DFT results

Within r2SCAN, Mg2PCl (P-6m2) is found to have an atomic volume of 22.5 A^3/atom.
Within rev-vdW-DF2, TiMo3Se3Te5 (P3m1) (ε_biax = +3% in the (0001) plane) is found to have an atomic volume of 24.8 A^3/atom.
CoTa2 (Fm-3m) was studied in PBEsol, where its atomic volume equals 16.9 A^3/atom. In experiments on CoTa2 (I4/mcm), the volume is 15.49 Å³/atom (diffraction).
Within PBE, L10 NiCu is found to have an atomic volume of 11.4 A^3/atom.